{"compound": "YBiCu2S4", "space_group": "P2/m, no. 10", "method": "r2SCAN", "formation enthalpy [eV per atom]": -0.95}
{"compound": "Tl2Cu2Sn3Se8", "space_group": "C2/m", "method": "r2SCAN", "formation enthalpy [eV per atom]": -0.38}
{"compound": "YRh3Zn2", "space_group": "P6/mmm, no. 191", "method": "r2SCAN", "formation enthalpy [eV per atom]": -0.54}
{"compound": "HfSnN2", "space_group": "R3m, no. 160", "method": "r2SCAN", "formation enthalpy [eV per atom]": -0.78}
{"compound": "SnS", "space_group": "Cmmm, no. 65", "experiment": "SnS (Pnma): formation enthalpy = -100 kJ/mol (298 K)", "method": "r2SCAN+rVV10", "formation enthalpy [eV per atom]": -0.40}
{"compound": "TlAsO3", "space_group": "R-3, no. 148", "method": "HSE06", "formation enthalpy [eV per atom]": -1.16}
{"compound": "SrRh3As", "space_group": "P4mm, no. 99", "method": "PBE", "formation enthalpy [eV per atom]": -0.45}
{"compound": "Tl4MgTe3", "space_group": "I4/mcm, no. 140", "method": "r2SCAN+rVV10", "formation enthalpy [eV per atom]": -0.45}
{"compound": "Sc2ReIn", "space_group": "Fm-3m", "method": "r2SCAN+rVV10", "formation enthalpy [eV per atom]": -0.27}
{"compound": "TlSbSe2", "space_group": "P1", "method": "r2SCAN+rVV10", "formation enthalpy [eV per atom]": -0.35}
{"compound": "PbInTe2", "space_group": "R-3m", "method": "PBE", "formation enthalpy [eV per atom]": -0.32}
{"compound": "Ca2Cu2I", "space_group": "P-6m2", "method": "r2SCAN+rVV10", "formation enthalpy [eV per atom]": -0.63}
{"compound": "Sc2Al3C3N", "space_group": "P63/mmc", "method": "r2SCAN", "formation enthalpy [eV per atom]": -0.85}
{"compound": "Hg3O", "space_group": "P-1", "system": "no spin", "method": "r2SCAN+rVV10", "formation enthalpy [eV per atom]": -0.18}
{"compound": "Mo2P3", "space_group": "P63/mmc, no. 194", "method": "r2SCAN", "formation enthalpy [eV per atom]": -0.44}
{"compound": "PbAu2(CN)4", "space_group": "I4/mmm", "method": "r2SCAN+rVV10", "formation enthalpy [eV per atom]": 0.33}
{"compound": "NaAlF4", "space_group": "Cmc21, no. 36", "method": "r2SCAN+rVV10", "formation enthalpy [eV per atom]": -3.64}
{"compound": "In3I2Cl", "space_group": "C2/m, no. 12", "method": "r2SCAN+rVV10", "formation enthalpy [eV per atom]": -0.67}
{"compound": "La4Pb3", "space_group": "I-43d, no. 220", "experiment": "formation enthalpy = -489.1 kJ/mol (300 K, direct isoperibol calorimetry)", "method": "r2SCAN", "formation enthalpy [eV per atom]": -0.85}
{"compound": "BaGe(BO3)2", "space_group": "R-3, no. 148", "method": "r2SCAN", "formation enthalpy [eV per atom]": -2.57}
{"compound": "Cs3BiCl6", "space_group": "Fm-3m, no. 225", "method": "r2SCAN+rVV10", "formation enthalpy [eV per atom]": -1.88}
{"compound": "ThGe2O6", "space_group": "R32, no. 155", "method": "r2SCAN", "formation enthalpy [eV per atom]": -2.36}
{"compound": "K2SeBr6", "space_group": "P4/mnc, no. 128", "method": "r2SCAN+rVV10", "formation enthalpy [eV per atom]": -1.01}
{"compound": "WRu4B7", "space_group": "P-6m2, no. 187", "method": "r2SCAN", "formation enthalpy [eV per atom]": -0.33}